DFT results

## Ti2WAl5 [Pmm2]
PET-OMAD-S (machine-learned potential) results
Voigt–Reuss–Hill shear modulus: 72.24 GPa
modulus of elasticity (Hill average): 181.2 GPa

## GeI2, sheet, in the unit cell of SnI2
PBE results
lowest zone-centre optic mode frequency (negative when imaginary): -27.26 cm-1

## GeSe2 [I-42d]
PET-OMat-S (machine-learned potential) results
atomic volume: 30 Å3/atom

## CsCd4As3 [P4/mmm]
PET-MAD-S 1.6 (machine-learned potential) results
E_form: -0.4 eV/atom

## Ti2RuFeO6 [R3]
PBE results
atomic volume: 10 Å3/atom

## rhombohedral CdTiO3, (0001) plane strained biaxially by -1%
PBEsol results
atomic volume: 12 Å3/atom
measured: unstrained CdTiO3 (R-3): volume 11.85 Å³/atom (diffraction)

## Mo4SeTe7 [P3m1], +1.5% biaxial strain in the (0001) plane
rev-vdW-DF2 results
unit-cell parameter a: 3.557 Å
unit-cell parameter c: 27.65 Å
theoretical density: 7.430 g/cm³
average distance from each atom to its closest neighbor: 2.712 Å
shortest Te–neighbor distance in the first coordination shell: 2.735 Å
distance from Te to its farthest first-shell neighbor: 2.745 Å

## NbMo3 [Cmmm]
TPSS results
density of states within about 0.2 eV of the Fermi energy: 0.493 states/eV per atom
Fermi velocity averaged over the Fermi surface: 7.187 10⁵ m/s

## Sr2TiSnO6 [P4mm], (001) plane strained biaxially by +1.5%
LDA results
atomic volume: 12 Å3/atom

## Si2GeO6 [C2], (001) plane strained biaxially by +1.6%
PBEsol results
atomic volume: 13 Å3/atom

## PdNi2 [P-3m1]
PBEsol results
elastic stiffness constant C12: 155.6 GPa
elastic stiffness constant C13: 134.3 GPa
elastic stiffness constant C33: 368.0 GPa
elastic stiffness constant C44: 82.05 GPa
highest spin magnetic moment among all atomic sites: 0.736 Bohr magnetons

## Li2CoMn3O8 [R3m], -1% biaxial strain in the (0001) plane
PBEsol results
atomic volume: 9 Å3/atom